Simulation summary

When LiI (Fm-3m) is measured, a = 6.012 Å (NaCl structure, 298 K) and the density is 4.076 g/cm³ (cubic). We ran DFT-r2SCAN on LiI in Fm-3m and found that its lattice constant a is 5.995 Å, its density is 4.127 g/cm³, its mean distance to the nearest neighbour is 2.997 Å, its shortest distance from Li to its first shell of neighbours is 2.997 Å and its longest distance from Li to its first shell of neighbours is 2.997 Å.

We ran DFT-r2SCAN on orthorhombic TiZr2HfO8 in Cmm2 and found that its lattice constant a is 6.764 Å, its lattice constant b is 6.774 Å, its lattice constant c is 6.356 Å, its density is 6.122 g/cm³, its mean distance to the nearest neighbour is 2.023 Å and its shortest distance from O to its first shell of neighbours is 1.980 Å.

When hexagonal Cu2SeTe in P-6m2 is calculated with DFT-PBEsol, the lattice constant a is 3.998 Å, the lattice constant c is 5.226 Å, the density is 7.659 g/cm³, the mean distance to the nearest neighbour is 2.588 Å, the shortest distance from Te to its first shell of neighbours is 2.675 Å and the longest distance from Te to its first shell of neighbours is 2.675 Å.

Experimentally, BaSe (Fm-3m) at ambient pressure has a density of 4.937 g/cm³. Experimentally, BaSe (cubic, Fm-3m) at ambient pressure has a = 6.6 Å (298 K). We ran DFT-PBEsol on rock-salt BaSe in Fm-3m (at 0.5 GPa) and found that its lattice constant a is 6.524 Å, its density is 5.175 g/cm³, its mean distance to the nearest neighbour is 3.262 Å, its shortest distance from Se to its first shell of neighbours is 3.262 Å, its longest distance from Se to its first shell of neighbours is 3.262 Å and its change in volume is -1.191 %.

We ran DFT-PBE on a sheet of GaS and found that its lattice constant a is 3.638 Å, its mean distance to the nearest neighbour is 2.362 Å, its height between the outermost atoms is 4.629 Å, its shortest distance from S to its first shell of neighbours is 2.362 Å and its longest distance from S to its first shell of neighbours is 2.362 Å.

We ran DFT-PBEsol on monoclinic SnGe4Te5 in Cm and found that its lattice constant a is 7.302 Å, its lattice constant b is 21.11 Å, its lattice constant c is 4.255 Å, its density is 6.424 g/cm³, its mean distance to the nearest neighbour is 2.843 Å and its β of the conventional cell is 124.4 °.

When tetragonal SnTiPb2O6 in I4mm (biaxially strained by +1.5% in the (001) plane) is calculated with DFT-PBE, the lattice constant a is 5.568 Å, the lattice constant c is 9.590 Å, the density is 7.562 g/cm³, the mean distance to the nearest neighbour is 2.047 Å, the shortest distance from O to its first shell of neighbours is 1.733 Å and the longest distance from O to its first shell of neighbours is 2.084 Å.

When Ga6N3P2As in P3m1 (-1.2% biaxial strain in the (0001) plane) is calculated with DFT-r2SCAN, the lattice constant a is 3.501 Å, the lattice constant c is 17.71 Å, the density is 5.277 g/cm³, the mean distance to the nearest neighbour is 2.081 Å, the shortest distance from As to its first shell of neighbours is 2.323 Å and the longest distance from As to its first shell of neighbours is 2.458 Å.

We ran rVV10 on monoclinic PbSnGe2Se4 in Pm (biaxially strained by +0.75% in the (001) plane) and found that its lattice constant a is 4.557 Å, its lattice constant b is 4.180 Å, its lattice constant c is 11.62 Å, its density is 5.904 g/cm³, its mean distance to the nearest neighbour is 2.731 Å and its shortest distance from Se to its first shell of neighbours is 2.583 Å.

We ran DFT-PBEsol on trigonal MoWCSi in P3m1 (biaxially strained by -2% in the (0001) plane) and found that its lattice constant a is 2.902 Å, its lattice constant c is 6.606 Å, its density is 11.02 g/cm³, its mean distance to the nearest neighbour is 2.264 Å, its shortest distance from Mo to its first shell of neighbours is 2.187 Å and its longest distance from Mo to its first shell of neighbours is 2.187 Å.

As measured, Al2Ti (Cmmm) has a = 3.959, b = 12.094, c = 4.032 Å (diffraction, on the paper's own axes). As measured, unstrained Al2Ti (I41/amd) has a density of 3.512 g/cm³ (X-ray density). We ran DFT-PBE on orthorhombic Al2Ti in Cmmm (biaxially strained by -1.2% in the (001) plane) and found that its lattice constant a is 3.887 Å, its lattice constant b is 12.01 Å, its lattice constant c is 4.041 Å, its density is 3.586 g/cm³, its mean distance to the nearest neighbour is 2.710 Å and its shortest distance from Ti to its first shell of neighbours is 2.705 Å.

We ran DFT-PBEsol on TaNb2N3 in Cm (-0.75% uniaxial strain along [010]) and found that its lattice constant a is 7.664 Å, its lattice constant b is 2.908 Å, its lattice constant c is 5.841 Å, its density is 10.67 g/cm³, its mean distance to the nearest neighbour is 2.208 Å and its shortest distance from Ta to its first shell of neighbours is 2.204 Å.